| crystal | symmetry | system | method | remark | result | lab value |
|---|---|---|---|---|---|---|
| KNaSmNbO$_5$ | P4/nmm, #129 | (100) surface plane, 5.6 Å film | HISS | - | net spin moment 0.56 μB per atom | - |
| In4GaAs5 | R3m | (11-20) surface, 6.4 Å film | LAK | - | calculated band gap E$_g$ 0.83 eV | In0.8Ga0.2As (alloy, zinc blende, F-43m): band gap = 0.55 eV (film, 77 K, photoluminescence) |
| CoCu$_2$Al$_4$ | R$\bar{3}$m, #166 | neutral O interstitial, 28-atom cell | PBEsol+DMFT | - | largest lasting magnetic moment of any d shell in the paramagnetic regime 0.364 μB; highest instantaneous on-site magnetic moment of the d electrons 1.395 μB | - |
| ordered Cd$_{0.5}$Zn$_{0.5}$O | Pna2$_1$, #33 | (010) surface plane, 13.7 Å film | DFT (LDA) | doubtful: it includes the strain energy of another functional's geometry | surface energy 1.08 J/m2 | - |